Simulation summary

Compound	Space group	System	measured	Functional	Remark	Result
tetragonal LiNaPo	P4/nmm, tetragonal	-	-	r2SCAN+rVV10	-	net spin moment 0.00 μB/atom
hexagonal YHSe	P63/mmc, hexagonal	-	-	r²SCAN	-	electronic dielectric permittivity εel (r2SCAN meta-GGA) 7.63
hexagonal Pb3Zr5O	P63/mcm, hexagonal	-	-	phonons alone in PBEsol, at 300 K	-	electronic mean free path ℓ at T = 300 K 3.9 nm
tetragonal IrRuCsAs2	P42/mmc, tetragonal	-	-	r²SCAN	-	calculated density 7.86 g/cc; formation energy ΔEcp relative to the most competing phases -56 meV atom⁻¹; cohesive energy (E_coh) 4.55 eV atom⁻¹; total DOS at the Fermi energy 0.22 per eV per atom
La2ThIn	P4/mmm	-	-	isotropic Eliashberg theory in PBEsol	-	superconducting transition temperature from isotropic Eliashberg theory 8.4 K
Zr2Cu	I4/mcm	-	Zr2Cu (I4/mmm): volume = 19.33 Å³/atom (diffraction)	r²SCAN	-	atomic volume 19.0 Å³/atom
SrAg4Cd2	P42/mnm	-	-	r²SCAN	-	calculated density 8.01 g/cc; formation energy ΔEcp relative to the most competing phases 46 meV atom⁻¹; cohesive energy (E_coh) 2.36 eV atom⁻¹; total DOS at the Fermi energy 0.39 per eV per atom
monoclinic TaI2ClF6	C2/c, monoclinic	-	-	r²SCAN	-	main component Vzz of the iodine EFG tensor 210.36 10²¹ V/m²; field-gradient asymmetry (Vxx − Vyy)/Vzz at the I nucleus 0.05; highest ¹²⁷I nuclear quadrupole resonance (NQR) frequency 1049.3 MHz
tetragonal Ir2LuSi2	P4/nmm, tetragonal	-	-	anisotropic Eliashberg theory in r2SCAN	-	Tc (anisotropic Eliashberg, r2SCAN) 2.9 K
triclinic RbSbCO3F2	P1, triclinic	-	-	r²SCAN	-	calculated density 3.44 g/cc; cohesive energy (E_coh) 4.64 eV atom⁻¹
rhombohedral AlRu2La	R-3m, rhombohedral	-	-	r²SCAN	the magnetic order is undecided	site magnetic moment (max.) 0.75 μB; saturation magnetization 0.21 T; unsigned degree of spin polarisation at EF 23 %; min(E_non-FM) − EFM 0.1 meV per magnetic atom
monoclinic Hf2S3	C2/m, monoclinic	-	-	r2SCAN, from the optical spectrum	-	ħω_p (Drude) 4.28 eV
orthorhombic MgSe2	Pnnm, orthorhombic	-	-	r2SCAN+rVV10	-	atomic volume 22.9 Å³/atom
delafossite CuLaO2	R-3m, rhombohedral	-	-	r²SCAN	-	electron density-of-states effective mass 1.91 m_e; electron effective mass in the lightest direction 0.68 m_e; heaviest principal electron mass 1.17 m_e; CB to CB+1 separation ΔE at the CBM k-point 1.73 eV; hole DOS mass 15.23 m_e; smallest principal effective mass of holes 1.87 m_e
KBa2Ge2Cl	Cmmm	-	-	r²SCAN	-	heat of formation -1.18 eV atom⁻¹
cubic PbCaLi2	Fm-3m, cubic	-	-	r²SCAN	-	net spin moment 0.00 μB/atom
monoclinic Ga3ZnTc5Si6	C2, monoclinic	gap: G0W0, wavelength: 589, thickness: 500	-	r2SCAN with independent particles and G0W0's gap, where absorption reaches 1 per μm	by direct transitions alone, 0.16 eV above the indirect gap	photon energy at which the absorption coefficient reaches 1 μm⁻¹ 0.89 eV
orthorhombic AuRbC4	Pmma, orthorhombic	-	-	r2SCAN+rVV10	-	net spin moment 0.00 μB/atom
A-type Y2O3	P-3m1, trigonal	-	Y2O3 (Ia-3): band gap = 5.6 eV (approximate)	HSE	-	calculated energy gap 5.77 eV
TbBiNb2O8	P2	-	-	r²SCAN	-	calculated density 7.40 g/cc; formation energy ΔEcp relative to the most competing phases 14 meV atom⁻¹
tetragonal Pb2InDy	P4/mmm, tetragonal	-	-	r²SCAN	-	heat of formation -0.41 eV atom⁻¹
orthorhombic PtGeS	Pca21, orthorhombic	-	-	r2SCAN+rVV10	-	atomic volume 16.9 Å³/atom
Ga3AsS2	P3m1	-	-	r²SCAN	-	electron effective mass in the lightest direction 0.19 m_e; heaviest principal electron mass 0.23 m_e; electron density-of-states effective mass 0.19 m_e; CB to CB+1 separation ΔE at the CBM k-point 1.30 eV; minimum energy separation to the next conduction band for states near the CBM 1.22 eV; smallest principal effective mass of holes 0.36 m_e
trigonal ZrCdBr6	P-31c, trigonal	-	-	r2SCAN+D4	-	heat of formation -1.40 eV atom⁻¹
rhombohedral GaYS2	R-3m, rhombohedral	-	-	HSE	-	calculated energy gap 1.59 eV
monoclinic In2C3N6	C2/m, monoclinic	-	-	r²SCAN	-	electronic contribution to the dielectric constant 3.81; frequency of the lowest-lying optic mode at the zone centre 116 cm⁻¹; highest zone-centre phonon wavenumber with the longitudinal-optical (LO) correction 2258 cm⁻¹
monoclinic Hg2As3Br	C2/c, monoclinic	-	-	r2SCAN, of the electrons alone, at long wavelengths	-	birefringence 0.374; index of refraction 3.423
hexagonal TlNaTe2	P-6m2, hexagonal	-	-	r2SCAN+rVV10	-	calculated energy gap 0.00 eV
tetragonal PtK2Br6	I4/m, tetragonal	-	PtK2Br6 (Fm-3m): density = 4.66 g/cm³ (297 K)	r2SCAN+rVV10	-	calculated density 4.71 g/cc; formation energy ΔEcp relative to the most competing phases -93 meV atom⁻¹; cohesive energy (E_coh) 3.02 eV atom⁻¹
tetragonal NiLi2Si	P4/nmm, tetragonal	-	-	r²SCAN	-	bulk resistivity at room temperature 16.3 μΩ·cm
Th4Be3C5	Pmm2	-	-	vdW-DF3-opt2	-	net spin moment 0.00 μB/atom
tetragonal SnMgLi2Te4	I-42m, tetragonal	-	-	r2SCAN+rVV10	-	atomic volume 32.1 Å³/atom